{"formula": "rhombohedral PbLi2GeS3", "sg": "R3m", "xc": "r²SCAN", "electronic dielectric permittivity ε_el (r2SCAN meta-GGA)": 9.37}
{"formula": "monoclinic Zn2Cd5Mg2S9", "sg": "C2", "xc": "HSE", "computed minimum direct band gap [eV]": 2.84, "computed band-gap energy (incl. SOC) [eV]": 2.82}
{"formula": "monoclinic AlBeZnAgTe4", "sg": "Pc", "xc": "HSE", "computed minimum direct band gap [eV]": 2.60}
{"formula": "tetragonal BiTi2", "sg": "I4/mmm", "xc": "r2SCAN+rVV10", "ΔH_f [eV/atom]": -0.2}
{"formula": "orthorhombic IrNiSr2O6", "sg": "Pmn21", "xc": "r2SCAN+U", "average volume per atom [Å³/atom]": 12}
{"formula": "cubic PtNi6O8", "sg": "Fm-3m", "xc": "r²SCAN", "computed minimum direct band gap [eV]": 2.49}
{"formula": "rhombohedral FeBaO3", "sg": "R3m", "xc": "r2SCAN+U", "average volume per atom [Å³/atom]": 13, "lab value": "volume = 13.08 Å³/atom (293 K, diffraction)"}
{"formula": "tetragonal LaSrSbO", "sg": "P4/nmm", "xc": "r2SCAN+rVV10", "net magnetization [μ_B/atom]": 0.0}